Within HSE06, Na₃MoO₄Cl [P4/nmm] is found to have a theoretical least direct gap of 6.08 eV.
α-Fe₂O₃ was studied in rVV10, where its lattice constant a equals 5.028 Å and its lattice constant c equals 13.882 Å. Experimentally, it has a = 5.036, c = 13.751 Å (corundum-type alpha, hexagonal setting, powder XRD).
antifluorite Na₂O was studied in HSE06, where its theoretical least direct gap equals 3.47 eV.
Within PET-OMat (a learned potential that was trained on PBE), at its own relaxed structure and not DFT's, ZrCl₃ [P6₃/mcm] is found to have a volume of 33.0 Å³ per atom. Experiment gives ZrCl3 (C2/m) a volume of 40.84 Å³/atom (diffraction).
Within PBE0, rock-salt CaTe [Fm3̄m] is found to have an elastic constant C33 of 88.0 GPa, an elastic constant C44 of 20.1 GPa and an elastic constant C66 of 20.1 GPa.
B1 KF was studied in rVV10, where its TO phonon at Γ equals 200 cm⁻¹. In the lab, KF (Fm-3m) shows a zone-centre TO phonon of 190 cm⁻¹ (cubic).
Within SCAN, bixbyite In₂O₃ is found to have an isotropic shear modulus of 68.6 GPa, an isotropic Young's modulus of 181 GPa, an isotropic Poisson's ratio of 0.324, an elastic constant C11 of 259 GPa, an elastic constant C12 of 128 GPa and an elastic constant C13 of 128 GPa. As measured, In2O3 (phase not stated) has a Young's modulus of 160.03 GPa (film, 298 K, crystallised by plasma bombardment at -800 V bias, on glass, 30 nm indentation depth, nanoindentation).
HoRh2 [Fd-3m] was studied in MS2, where its formation energy equals -0.71 eV per atom.
ZnAs [Pbca] was studied in LDA, where its volume equals 18.4 Å³ per atom. Experimentally, it has a volume of 19.46 Å³/atom (100 K, diffraction).
TiB [Pnma] was studied in revPBE, where its lattice constant a equals 6.143 Å, its lattice constant b equals 3.067 Å and its lattice constant c equals 4.590 Å. In experiments on TiB (Pnma), a = 6.14, b = 3.06, c = 4.57 Å (polycrystal, Debye-Scherrer X-ray powder diffraction, on the paper's own axes).
Within HSE06 with spin-orbit coupling, AuTeI [P2₁/c] (on the r2SCAN+rVV10 structure) is found to have a theoretical least direct gap of 1.30 eV. As measured, AuTeI (P21/c) has an optical gap of 0.9 eV (approximate value, spectral reflectance).
Within B3LYP, Gd(NO₃)(OH)₂ [P2₁] (on the r2SCAN+rVV10 structure) is found to have a theoretical least direct gap of 5.80 eV.